aluminum phosphate (I-42m) / r2SCAN / calculated band gap E_g 5.68 eV [measured: AlPO4 (phase not stated): optical gap 8.1 eV]
T′-phase praseodymium cuprate, (001) biaxial strain, ε = -1% / PBE / calculated band gap E_g 0.00 eV
Mg3O4Zn (Pm-3m), +1.2% strain applied along the [111] axis / PBEsol / calculated band gap E_g 2.15 eV
Al2AsP (P3m1) / PBE+D4 / calculated band gap E_g 1.29 eV
PbTe (P63/mmc) / HSE06@PBE / calculated band gap E_g 1.46 eV [measured: PbTe (phase not stated): band gap 0.3 eV (300 K, direct, at L point)]
Si3GeN4SeO (P1), -0.75% biaxial strain in the (100) plane / PBEsol / calculated band gap E_g 3.49 eV
HfO4Zr (I-4m2), using the ZrTiO4 cell parameters / HSE06 / calculated band gap E_g 5.91 eV
Ni (Fm-3m), no spin / rSCAN / calculated band gap E_g 0.00 eV [measured: Ni (Fm-3m): band gap 0 eV (a metal, no gap)]
Si8Ti3V (Cm) / LDA / calculated band gap E_g 0.00 eV
cinnabar-type mercury selenide / GW (G₀W₀@PBE) / calculated band gap E_g 1.70 eV [measured: HgSe (F-43m): band gap 0.0 eV (zero-gap material)]
Al2Te3 (Cc) / GW (G₀W₀@PBE) / calculated band gap E_g 2.03 eV [measured: Al2Te3 (phase not stated): band gap 2.5 eV]
Cs2O12SrV4 (P4/mmm), 6 GPa / PBE / calculated band gap E_g 2.59 eV
CGaLi (P63/mmc) / HSE06 / calculated band gap E_g 1.69 eV
pyrite-type ruthenium disulfide / HSE06 / calculated band gap E_g 1.52 eV [measured: band gap 1.25 eV (pyrite, n-type)]
W3MoO12 (P4) / HSE06@PBE / calculated band gap E_g 2.05 eV
Cr2SbP2 (P63/mmc) / LDA / calculated band gap E_g 0.00 eV
monoclinic sodium carbonate, ε_biax = +2.4% in the (001) plane, all other strains zero / PBE / calculated band gap E_g 3.67 eV
cubic Laves phase Ir2Sr / SCAN / calculated band gap E_g 0.00 eV [measured: band gap 0 eV (Laves, a metal, no gap)]
AsKMg (P4/nmm), using the KMgSb cell parameters / GW (G₀W₀@LDA) / calculated band gap E_g 1.12 eV
MgO2Zn (C2/m), using the MgMnO2 cell parameters / HSEsol / calculated band gap E_g 3.89 eV [measured: MgO2Zn (alloy, P63mc): band gap 4.5 eV (film)]
strontium chromate (I41/amd), using the CaCrO4 cell parameters / HSE06 / calculated band gap E_g 3.76 eV [measured: unstrained SrCrO4 (P21/c): band gap 2.44 eV]
CoO6Pr2Ti (Fm-3m) / HSE06 / calculated band gap E_g 0.00 eV
AlN2Y (R-3m) / HSE06@PBE / calculated band gap E_g 1.83 eV
InN2Sc (R-3m), +3% strain applied along the [0001] axis / GW (G₀W₀@PBE) / calculated band gap E_g 2.33 eV